At the MACE-MPA-0 (machine-learned potential) level, BiIn2FeO6 (space group R3, no. 146) (remark: not the ground state) shows a bulk elastic modulus of 144 GPa.
At the DFT-r2SCAN level, Pd2InSn (space group P4/mmm, no. 123) shows an average volume per atom of 18.6 Å³/atom.
At the DFT (LDA) level, Sr4PbSnS6 (space group C2/m, no. 12) shows a reciprocal of the direction-averaged inverse hole effective mass of 0.369 m₀.
At the MS1 level, PdCu (space group Pmmn, no. 59) (lattice fixed to that of PdAg) (remark: doubtful: the average over energy may be far from the value at the Fermi level itself, and can even change the other way) shows an average DOS within approximately ±0.2 eV of the Fermi level of 0.718 states/eV per atom.
At the DFT-r2SCAN level, K2LiAg3V2O8 (space group P-4, no. 81) (biaxially strained by +1% in the (001) plane) shows a unit-cell edge length a of 5.698 angstrom, a unit-cell parameter c of 7.211 angstrom, a crystal density of 4.529 g/cm³, a mean distance to the closest neighbouring atom of 1.991 angstrom, a shortest Ag nearest-neighbour distance of 2.268 angstrom and a longest Ag bond length in the first coordination shell of 2.345 angstrom.
According to DFT-PBEsol, Sr2Au3Ag4 (space group Fmmm, no. 69) (lattice fixed to that of Sr2Pd3Ag4) has an average DOS within approximately ±0.2 eV of the Fermi level of 0.315 states/eV per atom.
According to SevenNet-0 (machine-learned potential), ordered CuAlSe0.5Te1.5 (space group C2, no. 5) has a bulk elastic modulus of 53 GPa.
At the DFT-HSE06 level, Pd8In2SnPbSb4 (space group Cmmm) shows an average DOS within approximately ±0.4 eV of the Fermi level of 0.390 states/eV per atom.
At the AM05 level, Ba3NbFe2S9 (space group P-3m1, no. 164) (at 2 gigapascals) shows an average DOS within approximately ±0.4 eV of the Fermi level of 0.610 states/eV per atom, a spin polarization P close to the Fermi level of -35.54 % and a largest atomic spin magnetic moment of 2.836 μB.
At the DFT-HSE06 level, Al6BAs7 (space group R3m, no. 160) (lattice fixed to that of Al6BP7) shows a calculated energy band gap of 1.46 eV.
At the WC level, Ni2Fe (space group P2/m) shows a net spin moment of 1.31 Bohr magnetons per atom. Measurements on Ni2Fe (alloy, Fm-3m) find a saturation moment per atom of 1.444 μB (2 K, SQUID).
At the rVV10 level, C10H14N4NiO10 (space group P-1, no. 2) (at 6 gigapascals) shows a largest atomic spin magnetic moment of 1.586 μB.
At the r2SCAN+rVV10 level, AuZnI3 (space group C2/m, no. 12) (remark: doubtful: the cell's symmetry or starting geometry may have kept it from a lower structure) shows an average volume per atom of 35.5 Å³/atom.
At the DFT-r2SCAN level, CaGa4O7 (space group C2/c, no. 15) (+1% [010] uniaxial strain) shows an electron effective mass of 0.36 m₀.
According to DFT-PBEsol, orthorhombic Ta3N5 (+3% [100] uniaxial strain, lateral dimensions fixed) has a calculated smallest direct gap of 1.306 eV.
At the G0W0+BSE level, ZrMoWO8 (space group Cm, no. 8) (at 3 gigapascals) shows a lowest direct exciton binding energy of 0.987 eV, an optical gap (lowest bright exciton) of 3.974 eV and a n at 589 nm including e–h interaction of 2.274.